Simulation summary

## Ca-Pt-Ga compound CaPtGa$_2$ (Cmcm), (001) facet, thickness t = 6.9 Å
BEEF-vdW results
remark: doubtful: it includes the strain energy of another functional's geometry
surface energy: 0.9 J/m2

## AgCd$_2$GaSe$_4$ (silver cadmium gallium selenide) (I$\bar{4}$2m), (100) facet, thickness t = 12.0 Å
HSE06 results
calculated band gap: 1.7 eV
measured: bulk AgCd2GaSe4 (phase not stated): band gap 1.74 eV (77 K, approximate value)

## HgCoC$_4$N$_4$Se$_4$ (P1), P$_\text{N}$, site fraction 1/8
r2SCAN results
net spin moment of the cell: 6 μB
largest spin moment on one atom: 2.481 μB

## Pd3AgCu2 (P-3m1), neutral Ag vacancy, 54-atom cell, from the pure elements
PBEsol results
defect formation energy: 0.9 eV

## Pb$_4$SeTe$_2$S (Cmmm)
LDA results
remark: doubtful: it includes the strain energy of another functional's geometry
energy of mixing from Pb4SeTe3 and Pb4SeS3 in the Cmmm structure: 54.88 meV/atom

## pyrite-type IrO$_2$, Cd$_\text{Ir}$, site fraction 1/16
r2SCAN results
remark: doubtful: the average over energy may be far from the value at the Fermi level itself, and can even change the other way
density of states within about 0.4 eV of the Fermi level: 0.598 states/eV per atom

## CuCr2O4 (I41/amd), Ni substituting for Cu, 1 in 4
r2SCAN results
remark: doubtful: the cells may differ in a second way, such as a distortion that only some of them made, so their differences needn't come from the stated change
lattice constant a: 5.986 Å
lattice constant c: 7.952 Å

## Mg$_2$LaInSi (magnesium lanthanum indium silicide) (I4mm), Zn$_\text{Mg}$, site fraction 1/10
vdW-DF-cx results
density of states within about 0.4 eV of the Fermi level: 0.475 states/eV per atom

## BaAg (Pnma)
r2SCAN results
lattice constant a: 8.738 Å
lattice constant b: 4.971 Å
lattice constant c: 6.640 Å
density: 5.646 g/cm³
mean distance to the nearest neighbour: 3.207 Å
shortest distance between two atoms: 2.961 Å
measured: a = 8.657, b = 4.982, c = 6.651 Å (diffraction, on the paper's own axes), density 5.68 g/cm³ (FeB type, X-ray diffraction)

## La$_5$Ir$_2$O$_{12}$ (lanthanum iridium oxide) (C2/m), V$_\text{O}$[0] (site 1 of 4), simulation box of 38 atoms
r2SCAN results
mean outward shift of the defect site's first shell of neighbours: -0.075 Å
largest shift of a host atom: 0.154 Å

## Ru-Ni compound Ru$_3$Ni (P$\bar{6}$m2), (11$\bar{2}$0) facet, thickness t = 4.0 Å
optB86b-vdW results
work function: 4.7 eV

## CoAsS (P2$_1$3)
HSE06 results
calculated widest gap near the Fermi level: 1.739 eV
calculated gap between filled and empty levels: 1.739 eV
measured: CoAsS (cobaltite, Pca21): band gap 0.5 eV

## Rh-Pt-Al compound Rh$_5$PtAl$_6$ (C2/m)
BEEF-vdW results
density of states within about 0.4 eV of the Fermi level: 0.347 states/eV per atom

## pyrite-type PbO$_2$, Au$_\text{Pb}$, site fraction 1/8
vdW-DF3-opt2 results
calculated gap between filled and empty levels: 0.000 eV

## Cs$_4$Co$_2$SeS$_3$F$_2$ (Cm)
HSE06 results
remark: doubtful
hole mass (harmonic mean over directions): 1.450 m_e

## Ti$_5$In$_2$Sb (titanium indium antimonide) (I4/mmm), V$_\text{Sb}$[0], simulation box of 32 atoms
r2SCAN+SOC results
density of states within about 0.4 eV of the Fermi level: 0.986 states/eV per atom

## RbBeF$_3$ (rubidium beryllium fluoride) (P2$_1$2$_1$2$_1$), H$_\text{i}$[0], simulation box of 40 atoms
PBEsol results
remark: doubtful: two programs disagree under PBEsol
largest spin moment on one atom: 0.793 μB

## Ba-Zn-Ga compound BaZnGa (Pnma)
HSE06 results
density of states within about 0.4 eV of the Fermi level: 0.591 states/eV per atom

## C15 NbCo2 (Fd-3m), Ca substituting for Nb, 1 in 8
HSEsol results
density of states within about 0.4 eV of the Fermi level: 0.862 states/eV per atom

## V-Ir-Ni compound V$_6$IrNi (Pm$\bar{3}$), Co$_\text{Ni}$, site fraction 1/4
PET-OMat-S (machine-learned potential) results
substitution energy: -0.1 eV

## MgSn2As2 (R-3m)
rVV10 results
lowest optical phonon at the zone centre (negative if imaginary): 57.52 cm⁻¹

## CdZn2STe2 (I-4m2), (100) surface, 8.4 Å film
PBEsol results
surface energy: 0.3 J/m2

## Sr-Ag-Al compound SrAg$_3$Al$_2$ (P6/mmm)
r2SCAN results
lattice constant a: 5.792 Å
lattice constant c: 4.266 Å

## BNbO4 (F-43m)
HSE06 results
calculated smallest direct gap: 6.462 eV